Simulation summary

GGA-PBE gives HfZrTiN3 [#187] (+1% biaxial strain in the (0001) plane) a unit-cell parameter a of 3.135 angstrom, a lattice parameter c of 16.01 angstrom, a density ρ of 8.761 g/cm3, an average nearest-neighbor distance of 2.235 angstrom, a min. Ti–1NN distance of 2.208 angstrom and a maximum first-shell Ti–neighbour separation r_max of 2.212 angstrom.
PET-OMAD-S (machine-learned potential) gives Pb5As3H [#193] a lowest optical phonon frequency at Γ (imaginary shown as negative) of -197.1 cm⁻¹.
r²SCAN gives AuIn3 [#194] (on the lattice of NiIn3) (remark: doubtful) a density of states N(E) averaged over approximately EF ± 0.2 eV of 0.386 states/eV per atom.
GGA-PBEsol gives SnSi4C5 [R3m] (+3.6% biaxial strain in the (11-20) plane) a reciprocal of the direction-averaged inverse hole effective mass of 0.561 m_0, a strain energy per atom of 42.14 meV/atom and an average in-plane stress (tensile positive) of 15.65 GPa.
In experiments on CuCrO2 (R-3m), the ordered moment is 2.8 μB (single crystal, for Cr, 5 K, neutron diffraction). LDA gives CuCrO2 [#12] a largest local magnetic moment (spin contribution) of 2.840 Bohr magnetons.
When InN (F-43m) is measured, the highest zone-centre phonon is 457 cm⁻¹ (film, Raman scattering). GFN1-xTB (tight binding) predicts that w-InN (-0.5% biaxial strain in the (11-20) plane) (remark: without LO-TO splitting) has a maximum zone-center phonon frequency (no LO-TO splitting) of 434 cm⁻¹.
PET-OMat-S (machine-learned potential) predicts that ReMoO6 [#123] (+1.6% biaxial strain in the (001) plane) has a mean atomic volume of 14.2 Å³/atom.
MACE-MPA-0 (machine-learned potential) gives TiAu2 [#139] (-0.8% biaxial strain in the (001) plane) a lowest optical phonon frequency at Γ (imaginary shown as negative) of 115.5 cm⁻¹.
GGA-PBE gives LaLuTa2S8 [#8] a reciprocal of the direction-averaged inverse hole effective mass of 2.168 m_0.
GGA-PBEsol gives Fe6PdNi [#123] a net magnetic moment μ of 2.12 Bohr magnetons per atom.
HSE06 predicts that BaPbHf2O6 [P4/mmm] has a theoretical direct gap Eg,dir of 4.883 eV.
GGA-PBEsol predicts that Tl [Fm-3m] (+4.5% shear strain between [001] and [110]) has an average nearest-neighbor distance of 3.355 angstrom, a min. Tl–1NN distance of 3.355 angstrom and a maximum first-shell Tl–neighbour separation r_max of 3.464 angstrom.